With SevenNet-l3i5+D3(BJ) (machine-learned potential), we obtain for Zn4HfSiO8 in #82 an E_form of -2.10 eV/atom.
With optB88-vdW, we obtain for SbInSe2Te in #160 an E_form of -0.30 eV/atom.
Calculations on Hf5C2N3 in #166 with r²SCAN yield an E_form of -1.65 eV/atom.
Calculations on SbTaO4 in #65 with GGA-PBEsol yield an E_form of -2.07 eV/atom.
Calculations on Mg5S4Se in Cm with r²SCAN yield an E_form of -1.61 eV/atom.
Calculations on Na4Ca2CS2 in #123 with PET-OMat-S (machine-learned potential) yield an E_form of -0.26 eV/atom.
With PBE+D3(BJ), we obtain for Ta4TeSe7 in P3m1 an E_form of -0.75 eV/atom.
With r²SCAN, we obtain for trichromium silicide in #225 (remark: doubtful: it includes the strain energy of another functional's geometry) an E_form of -0.08 eV/atom. In experiments on Cr3Si (A15, Pm-3n), the formation enthalpy is -138.1 kJ/mol, or -0.3578 eV/atom.
With GGA-PBE, we obtain for TiOS in #65 an E_form of -2.01 eV/atom.
Calculations on MnFeCo6 in Fm-3m with GGA-PBE yield an E_form of 0.05 eV/atom.
Calculations on PtFe in #166 with revTPSS (remark: doubtful: it includes the strain energy of another functional's geometry) yield an E_form of -0.11 eV/atom. Experiment gives PtFe (P4/mmm) a formation enthalpy of -46 kJ/mol (high-temperature direct synthesis calorimetry).
Calculations on Ca2HfZrO6 in Fm-3m with GGA-PBEsol yield an E_form of -3.29 eV/atom.
Calculations on In2Al2GaAs5 in C2 with GGA-PBE yield an E_form of -0.38 eV/atom.
Calculations on ordered Hg0.5Zn0.5Te in #156 with PET-OMat-S (machine-learned potential) yield an E_form of -0.30 eV/atom.
Calculations on nevskite (bismuth monoselenide) with rVV10 (remark: doubtful: it includes the strain energy of another functional's geometry) yield an E_form of -0.30 eV/atom. Experiment gives BiSe (P-3m1) a formation enthalpy of -48.1 kJ/mol (298.15 K, direct synthesis calorimetry).
Calculations on Rb2TiCl4Br2 in Imm2 with PET-OMAD-S (machine-learned potential) yield an E_form of -1.79 eV/atom.
With GGA-PBE, we obtain for Sn4CdS3Te2 in #160 an E_form of -0.35 eV/atom.
With LDA, we obtain for IrRu3Si4 in Pm (remark: doubtful: it includes the strain energy of another functional's geometry) an E_form of -0.63 eV/atom.
Calculations on wurtzite AlN in P63mc with PET-OMAD-S (machine-learned potential) yield an E_form of -1.49 eV/atom. In experiments on it, the formation enthalpy is -76.1 kcal/mol (298 K, dissociation pressure).
With PET-OMat-S (machine-learned potential), we obtain for Ge3Pb3C2 in R3m an E_form of 0.58 eV/atom.
With GGA-PBEsol, we obtain for NiAs-type scandium monotelluride in #194 (starting from the NiAs-type structure) an E_form of -1.23 eV/atom.
With SevenNet-l3i5 (machine-learned potential), we obtain for Cu2Zn3O5 in #44 an E_form of -0.99 eV/atom.
With GGA-PBE, we obtain for RuCu in #123 an E_form of 0.38 eV/atom.
With r²SCAN, we obtain for ScGa2AlO6 in #146 (remark: doubtful: it includes the strain energy of another functional's geometry) an E_form of -2.77 eV/atom.